First-principles data

PBE gives Co₈Hf₆Be₁₅ [No. 225] a length of lattice vector a of 10.93 Å. PBEsol predicts that Sn4S7Se [R3m] (+1.2% biaxial strain in the (0001) plane) has a length of lattice vector a of 7.483 Å, a c lattice constant of 17.80 Å, a volumetric mass density of 4.490 g cm⁻³, a nearest-neighbor distance averaged over all atoms of 2.587 Å, a shortest Se nearest-neighbour distance of 2.703 Å and a maximum first-shell Se–neighbour separation r_max of 2.703 Å. PBE+D3(BJ) gives PtNbSe₄ [No. 10] (at 6 GPa) a length of lattice vector a of 5.390 Å, a lattice constant b of 3.556 Å, a c lattice constant of 6.047 Å, a volumetric mass density of 8.654 g cm⁻³ and a nearest-neighbor distance averaged over all atoms of 2.535 Å. r²SCAN predicts that Pb6SeTe5 [P-3m1] (+2% uniaxial strain along [11-20]) has a length of lattice vector a of 4.588 Å, a c lattice constant of 22.26 Å, a volumetric mass density of 7.926 g cm⁻³, a nearest-neighbor distance averaged over all atoms of 3.221 Å, a shortest Se nearest-neighbour distance of 3.116 Å and a maximum first-shell Se–neighbour separation r_max of 3.151 Å. r²SCAN predicts that Sn₄GeSi₃ [No. 25] ((010)-plane biaxial strain: -2.4%) has a length of lattice vector a of 4.140 Å, a lattice constant b of 4.341 Å, a c lattice constant of 11.81 Å, a volumetric mass density of 4.941 g cm⁻³, a nearest-neighbor distance averaged over all atoms of 2.538 Å and a shortest Sn nearest-neighbour distance of 2.562 Å. PBEsol gives YLaO₃ [No. 156] ((0001)-plane biaxial strain: -3.6%) a length of lattice vector a of 3.643 Å, a c lattice constant of 6.165 Å, a volumetric mass density of 6.464 g cm⁻³, a nearest-neighbor distance averaged over all atoms of 2.286 Å and an out-of-plane strain normal to (0001) of 4.258 %. PBEsol predicts that Al₂PAs [No. 160] ((0001)-plane biaxial strain: +1%) has a length of lattice vector a of 3.981 Å, a c lattice constant of 19.21 Å, a volumetric mass density of 3.020 g cm⁻³, a nearest-neighbor distance averaged over all atoms of 2.401 Å, a shortest As nearest-neighbour distance of 2.447 Å and a maximum first-shell As–neighbour separation r_max of 2.458 Å. PBE+D3(BJ) predicts that HgO [No. 154] (+1.5% uniaxial deformation along [11̄00]) has a length of lattice vector a of 3.686 Å, a c lattice constant of 8.781 Å, a volumetric mass density of 10.55 g cm⁻³ and an average Poisson strain of -0.417 %. Experimentally, unstrained HgO (P3121) has a = 3.577, c = 8.681 Å (diffraction). Experimentally, unstrained HgO (trigonal, P3121) has a density of 11.14 g/cm³. PBEsol gives Pd6GeSi2 [P-6] (at 3 GPa) a length of lattice vector a of 6.531 Å, a c lattice constant of 3.409 Å, a volumetric mass density of 10.12 g cm⁻³, a nearest-neighbor distance averaged over all atoms of 2.467 Å, a shortest Ge nearest-neighbour distance of 2.432 Å and a maximum first-shell Ge–neighbour separation r_max of 2.718 Å. PBE predicts that Au₂Ag [No. 63] ((001)-plane biaxial strain: +1%) has a length of lattice vector a of 4.214 Å, a lattice constant b of 12.49 Å, a c lattice constant of 4.094 Å, a volumetric mass density of 15.47 g cm⁻³, a nearest-neighbor distance averaged over all atoms of 2.916 Å and a shortest Ag nearest-neighbour distance of 2.922 Å. PBEsol predicts that Ga₃NPAs [No. 8] ((001)-plane biaxial strain: +1%) has a length of lattice vector a of 12.34 Å, a lattice constant b of 3.711 Å, a c lattice constant of 5.112 Å, a volumetric mass density of 5.149 g cm⁻³, a nearest-neighbor distance averaged over all atoms of 2.121 Å and a shortest Ga nearest-neighbour distance of 1.960 Å. PBE gives HfZrNb2O8 [P-4m2] a length of lattice vector a of 3.586 Å, a c lattice constant of 10.32 Å, a volumetric mass density of 7.301 g cm⁻³, a nearest-neighbor distance averaged over all atoms of 2.055 Å, a shortest Nb nearest-neighbour distance of 2.041 Å and a maximum first-shell Nb–neighbour separation r_max of 2.044 Å. PBEsol gives Mg2Zn3Cd3O8 [Pm] a length of lattice vector a of 5.833 Å, a lattice constant b of 3.333 Å, a c lattice constant of 11.13 Å, a volumetric mass density of 5.524 g cm⁻³, a nearest-neighbor distance averaged over all atoms of 2.008 Å and an interaxial angle β in the conventional cell of 99.35 °. PBE+U gives Cu₅PtGd [No. 62] a length of lattice vector a of 8.631 Å, a lattice constant b of 4.940 Å and a c lattice constant of 10.09 Å. PBEsol predicts that a 2D form of MoS₂ has a length of lattice vector a of 3.140 Å, a nearest-neighbor distance averaged over all atoms of 2.391 Å and a thickness t measured between outermost atomic centres of 3.117 Å. PBEsol gives Co₃Fe [No. 65] ((001)-plane biaxial strain: +1.2%) a length of lattice vector a of 4.998 Å, a lattice constant b of 7.035 Å, a c lattice constant of 2.457 Å, a volumetric mass density of 8.942 g cm⁻³, a nearest-neighbor distance averaged over all atoms of 2.457 Å and a shortest Co nearest-neighbour distance of 2.457 Å.